DFT results

Crystal; Symmetry; Case; Theory; Remark; Result; experiment
Sc2GeTe4; I-4m2; (100) surface, 5.8 Å film; PET-OMat-S (machine-learned potential); -; surface energy 0.13 J/m2; -
CuTiZrS4; Imma; neutral Cu vacancy, 28-atom cell; r2SCAN; -; density of states within about 0.4 eV of the Fermi level 0.442 states/eV per atom; -
Ga6Co5Fe; No. 12; -; WC; -; density of states within about 0.4 eV of the Fermi level 0.535 states/eV per atom; -
AlLa2Si; No. 38; (0 1 0)-oriented surface, film thickness 9.0 Å; HISS+SOC; -; work function 3.10 eV; -
Ru4MoHf5; No. 123; -; PET-OMat-S (machine-learned potential); -; energy of formation -0.63 eV/atom; -
CoTa2; No. 140; Ti_Ta defect, 1/16 substitution; PBEsol; -; substitution energy 0.02 eV; -
Ga3V; No. 139; Hg_Ga defect (site 2 of 2), 1/27 substitution; SevenNet-l3i5 (machine-learned potential); -; substitution energy 1.18 eV; -
Ni2PtMo; No. 119; -; EAM (force field); -; lowest optical phonon at the zone centre (negative if imaginary) 132.7 cm⁻¹; -
CuCoLa2C; No. 123; Co_i^{0} defect, 30-atom supercell, referenced to the pure elements; LDA; doubtful: it includes the strain energy of another functional's geometry; defect formation energy 0.88 eV; -
Cu3Ag17; No. 1; Li_Ag defect (site 13 of 17), 1/34 substitution; LDA; doubtful; density of states within about 0.4 eV of the Fermi level 0.247 states/eV per atom; -
Al5Ti; No. 65; -; PBEsol; -; density of states within about 0.4 eV of the Fermi level 0.590 states/eV per atom; -
Cr6W7; No. 166; (10-11)-oriented surface, film thickness 8.2 Å; HSE06; -; calculated band gap 0.00 eV; -
NiPtY; No. 157; -; PBEsol+DMFT; -; "largest lasting moment of a d shell in the paramagnet 0.062 μB; largest instantaneous moment of a d shell 0.999 μB"; -
Pr2Ni2ON3; Fmmm; -; HSE06; -; calculated band gap 0.00 eV; -
CdUO4; No. 65; (0 1 0)-oriented surface, film thickness 10.6 Å; PBEsol; -; calculated smallest direct gap 1.909 eV; -
Ni8Pd2CoMn; No. 2; -; HSEsol; -; "density of states within about 0.4 eV of the Fermi level 0.257 states/eV per atom; spin polarisation near the Fermi level -19.63 %; largest spin moment on one atom 3.951 μB"; -
Y2Sc3InN6; C2; neutral Sc vacancy (site 2 of 3), 36-atom cell; RS-DDH; doubtful: the moment doesn't fit the electron count, so bands are partly filled on this k-mesh; "calculated widest gap near the Fermi level 1.215 eV; calculated gap between filled and empty levels 0.000 eV; net spin moment of the cell 2 μB; largest spin moment on one atom 0.424 μB"; -
D019 Co3W; -; Hf_W defect, 1/6 substitution; HSE06; -; "density of states within about 0.4 eV of the Fermi level 0.337 states/eV per atom; spin polarisation near the Fermi level 7.55 %"; -
CrB-type yttrium monosilicide; No. 63; (0 0 1)-oriented surface, film thickness 5.7 Å; r2SCAN+D3(BJ)-ATM; -; density of states within about 0.2 eV of the Fermi level 1.106 states/eV per atom; -
Ti4Fe; I4/m; (110) surface, 15.0 Å film; HSE06; doubtful: it includes the strain energy of another functional's geometry; surface energy 1.93 J/m2; -
CoNi; No. 10; -; r2SCAN; -; energy of formation -0.01 eV/atom; -
perovskite YTiO3; Pnma; -; r2SCAN; -; "lattice constant a 5.709 Å; lattice constant b 7.596 Å; lattice constant c 5.305 Å"; a = 5.679 Å (293 K, diffraction, on the paper's own axes)
CoLa3; No. 62; (0 0 1)-oriented surface, film thickness 6.5 Å; r2SCAN+rVV10; -; work function 2.64 eV; -
Zn3Al; I4/mmm; -; r2SCAN; -; density of states within about 0.4 eV of the Fermi level 0.282 states/eV per atom; -
Al4Ga3ZnSr2; No. 115; Au_Ga defect (4-fold site), 1/12 substitution; PET-OMAD-S (machine-learned potential); -; substitution energy -0.77 eV; -
FeCo3Pd2; P-3m1; -; r2SCAN; -; calculated band gap 0.00 eV; -
TiNbZn4; F-43m; Ga substituting for Zn, 1 in 16; optB88-vdW; -; density of states within about 0.4 eV of the Fermi level 0.943 states/eV per atom; -
NbTi4Zr2N7; No. 71; Mn_Ti defect (site 1 of 2), Mn doping level: 12.5%; r2SCAN; -; "density of states within about 0.4 eV of the Fermi level 0.369 states/eV per atom; spin polarisation near the Fermi level -1.09 %; net spin moment of the cell 4.505 μB; largest spin moment on one atom 4.022 μB"; -
NiMoTi2; No. 123; (1 1 0)-oriented surface, film thickness 8.7 Å; PBEsol; -; work function 4.37 eV; -
TaHf2VC4; No. 166; N_i^{0} defect, 32-atom supercell, referenced to the pure elements; r2SCAN+SOC; doubtful: it includes the strain energy of another functional's geometry; defect formation energy 2.25 eV; -
Fe3As; No. 221; (1 1 1)-oriented surface, film thickness 4.1 Å; r2SCAN+rVV10; doubtful; "spin polarisation near the Fermi level -65.51 %; orbital moment of the most magnetic element 0.057 μB"; -
Ag4Cu3; I4mm; (100) surface, 7.1 Å film; PBEsol; doubtful; density of states within about 0.2 eV of the Fermi level 0.323 states/eV per atom; -